First-principles data

Compound, Symmetry, System, Method, Result, measured
Cs2ZnSb4O8, P-4, -, DFT-r2SCAN, E_form -1.49 eV/atom, -
TiIrBe2, Fm-3m, -, DFT-r2SCAN, net magnetic moment μ 0.00 μ_B/atom, -
AlS, P6_3/mmc, -, a fit to the RPA's screening (on r²SCAN's bands), inverse screening length 1.20 Å⁻¹, -
FrGeCl3, Cmc2_1, -, r²SCAN+rVV10, phonon-renormalised electron mass (Fröhlich polaron) 1.170 m0; phonon-renormalized hole mass (Fröhlich polaron) 0.354 m0; dimensionless Fröhlich parameter α (electrons) 3.05; large electron polaron binding energy 76.7 meV; Fröhlich coupling constant for holes 1.96; binding energy of the large hole polaron 48.6 meV, -
ZnSn2As3, Imm2, -, r²SCAN+rVV10, calculated bandgap energy 0.00 eV, -
ordered W0.5Mo0.5O3, P2_1, -, r²SCAN+rVV10, wavenumber of the softest optical phonon 72 1/cm; max. Gamma-point phonon frequency (incl. LO/TO splitting) 1051 1/cm, -
CsCo2NbS6, C2, -, DFT-r2SCAN, mean atomic volume 24.3 A^3/atom, -
KAuS2, P4/mbm, -, DFT-HSE06, calculated bandgap energy 2.04 eV, -
monoclinic NaSbS2, C2/c, -, DFT-HSE06, calculated minimum direct band gap 1.68 eV; mass density 3.52 g cm⁻³; energy relative to competing phases -48 meV/atom, "NaSbS2 (alloy, Fm-3m): smallest direct gap 2.0 eV (film, optical absorption); NaSbS2 (β, NaCl type, high-temperature modification, Fm-3m): density 3.54 g/cm³ (directly measured, not X-ray density)"
Ta2BS2, R-3m, -, r²SCAN+rVV10, transport spin polarization (negative if minority spins dominate) 0.0 %; square root of the Fermi-surface average of v_F² 6.79 10⁵ m/s; min. plasma freq. over all directions 1.67 eV; resistivity–mean free path product 18.1 10⁻¹⁶ Ω m²; ρλ along the best axis 12.8 10⁻¹⁶ Ω m²; (ρλ)_max (worst axis) 114.2 10⁻¹⁶ Ω m², -
ZrSn(BO3)2, R-3, -, DFT-HSE06, calculated minimum direct band gap 4.59 eV, -
alpha-Na2S2, -, -, DFT-r2SCAN, mass density 2.05 g cm⁻³; energy relative to competing phases -13 meV/atom; cohesive energy 3.02 eV/atom, "density 2.01 g/cm³ (α, Na2O2 type)"
Hg2O, P-1, -, rev-vdW-DF2, net magnetic moment μ 0.00 μ_B/atom, -
Rb2GeS3, C2/m, temperature: 300, "Boltzmann equation in PET-MAD, on a structure that the potential relaxed and DFT didn't", "coherence fraction κ_C/κ_L at 300 K (MLIP, BTE) 26 %; 4-phonon scattering normalised by total scattering for heat-transporting modes at 300 K (phonon Boltzmann equation, MLFF) 17 %; MLIP-BTE mean free path Λ_50 at 50% thermal conductivity accumulation at 300 K 5.3 nm", -
Sr2GeO4, Pna2_1, -, "r²SCAN, for one domain at 0 K", magnitude of the longitudinal piezoelectric coefficient d_33 along c 6.2 pC/N, -
Cs2ZnSiO4, I-4, -, DFT (LDA), calculated minimum direct band gap 4.32 eV, -
Nb2CP, P6_3/mmc, -, DFT-r2SCAN, "smallest principal value of the phonon-limited resistivity tensor at 300 K 16.44 μΩ-cm; resistivity anisotropy ρ_max/ρ_min 1.17; ρ_ph(77 K) from Ziman's formula with r2SCAN 1.67 μΩ-cm; temperature coefficient of resistivity (TCR) due to electron-phonon scattering at 300 K, calculated with r2SCAN 0.42 % per K; electron transport lifetime τ_tr at 300 K (Drude model, r2SCAN) 10.2 fs; plasma energy ħω_p (r2SCAN) 5.13 eV", -
Cs2K2ZnP2, R-3m, -, r²SCAN+rVV10, calculated E_P at the smallest direct gap 0.00 eV; calculated blueshift of the optical absorption onset from the electronic band gap 0.82 eV, -
NbWO3Cl4, Cm, -, r²SCAN+rVV10, mean atomic volume 21.4 A^3/atom, -
Ge2TeI2, R-3m, -, DFT-HSE06, calculated minimum direct band gap 1.64 eV; calculated E_gap with SO coupling 1.39 eV, -
NaTaN2, R-3m, -, DFT-r2SCAN, optical dielectric constant 7.78, -
RbNbSeS2, Cmc2_1, "gap: HSE06, wavelength: 589, thickness: 500", DFT-r2SCAN, calculated E_P at the smallest direct gap 0.00 eV, -
YRh3Si2, P6/mmm, -, r²SCAN+rVV10, mean atomic volume 15.7 A^3/atom, -
TiAuAl, P-6m2, -, DFT-r2SCAN, mass density 9.08 g cm⁻³; energy relative to competing phases 50 meV/atom; cohesive energy 4.39 eV/atom; D(E_F) 0.66 per eV per atom, -
Al2TeO6, P-31m, -, DFT-HSE06, calculated minimum direct band gap 3.78 eV; mass density 5.57 g cm⁻³; energy relative to competing phases 93 meV/atom, -
ZrNCl, R-3m, -, r²SCAN+D4, calculated E_P at the smallest direct gap 0.03 eV, -
Cs2KNaTe2, Cmcm, element: Cs, DFT-PBEsol, minimum phonon frequency over Γ-point optical modes and cell-doubling zone-boundary modes (PBEsol) 19 1/cm, -
PdPtCd2, P4/mmm, -, DFT-PBEsol, line resistivity at 8 nm linewidth and 300 K (square cross-section) 12.3 μΩ-cm, -
CaHgOBr2, P2_1/m, -, r²SCAN+rVV10, net magnetic moment μ 0.00 μ_B/atom, -
NaAu, R-3m, -, DFT-r2SCAN, E_form -0.35 eV/atom, -
LaSI, Pmmn, -, r²SCAN+D4, "wavenumber of the lowest optical phonon at the Γ point 21 1/cm; max. Gamma-point phonon frequency (incl. LO/TO splitting) 314 1/cm; minimum principal static dielectric constant ε_s,min 5.47", -
LaOI, P4/nmm, -, DFT-r2SCAN, low-frequency dielectric constant 11.7, -